Mg2PN3 in Cmc21
functional: r²SCAN+rVV10
magnetic moment: 0.0 μB per atom

Ca2FeMoO6 in P21/c
functional: hybrid DFT (HSE06)
magnetic moment: 0.4 μB per atom
experiment: saturation moment per atom = 0.36 μB (B-site ordered monoclinic double perovskite, ceramic, 5 K, SQUID magnetometry)